Computed values

According to PET-OMAD-S+D3(BJ) (machine-learned potential), ordered W0.5Mo0.5S0.5Te1.25Se0.25 (space group Pm, No. 6) has a bulk elastic modulus of 68 GPa. According to DFT-PBEsol, rubidium tin iodide (Rb2SnI6) (space group Fm-3m, No. 225) has an atomic volume of 41.8 A^3/atom. As measured, it has a volume of 43.36 Å³/atom (diffraction). According to MACE-MPA-0 (machine-learned potential), magnesium ruthenium oxide (MgRuO3) (space group R3c, No. 161) has an atomic volume of 10.6 A^3/atom. At the DFT-PBEsol level, the Pt-Au compound PtAu (space group P4/mmm, No. 123) shows an atomic volume of 15.9 A^3/atom. At the HSE06@PBE level, the CuPt-ordered Al0.5Ga0.5As (11-20) surface (space group R3m, No. 160) (6.0 Å thick film) shows an ionization energy of 5.54 eV. At the PET-OMat-S (machine-learned potential) level, a (111)-oriented surface of Cu-Ru compound CuRu3 (space group Pm-3m, No. 221) (8.6 Å thick film) shows a surface energy σ of 1.86 J/m². According to DFT-PBE, ordered W0.5Mo0.5Si2 (space group P4/mmm, No. 123) (remark: doubtful: it includes the strain energy of another functional's geometry) has a ΔHf of -0.41 eV atom⁻¹. At the DFT-PBEsol level, Bi substituting for S in Cd3S2Se (space group P-3m1) (12.5% Bi) shows a mean density of states in a window of roughly ±0.4 eV centred on EF of 0.237 states/eV per atom. At the DFT-PBE level, a (110)-oriented surface of Ti-Pd-Zn compound Ti2PdZn (space group P4/mmm, No. 123) (9.0 Å thick film) shows a mean density of states in a window of roughly ±0.2 eV centred on EF of 1.508 states/eV per atom. According to DFT-PBE, a (010)-oriented surface of tantalum niobium oxide (TaNbO5) (space group P2_1/m, No. 11) (5.7 Å thick film) has an electron affinity (EA) of 3.98 eV. At the DFT-PBEsol level, a (11-20)-oriented surface of aluminum oxide (Al2O3) (space group R-3, No. 148) (7.2 Å thick film) shows a nearest-neighbor distance averaged over all atoms of 1.808 angstrom, a film thickness (nucleus to nucleus) of 6.674 angstrom and a smallest interatomic separation of 1.717 angstrom. According to DFT (LDA), HfTaC2 (space group R-3m) has a mean density of states in a window of roughly ±0.4 eV centred on EF of 0.266 states/eV per atom. According to DFT-PBE, a (101)-oriented surface of tetrataenite (NiFe) (16.5 Å thick film) has an E_vac − EF of 4.89 eV. According to MACE-MPA-0 (machine-learned potential), ordered ZrPtSi0.5Ge1.5 (space group Pmm2, No. 25) has a θD from elastic constants of 301.1 K. According to DFT-PBEsol, P on the C site (P_C) in LaB2C2 (space group P4/mbm, No. 127) (12.5% P doping) has a mean density of states in a window of roughly ±0.4 eV centred on EF of 0.218 states/eV per atom. According to SCAN, Si5C7 (space group P1) has a theoretical E_gap of 1.18 eV.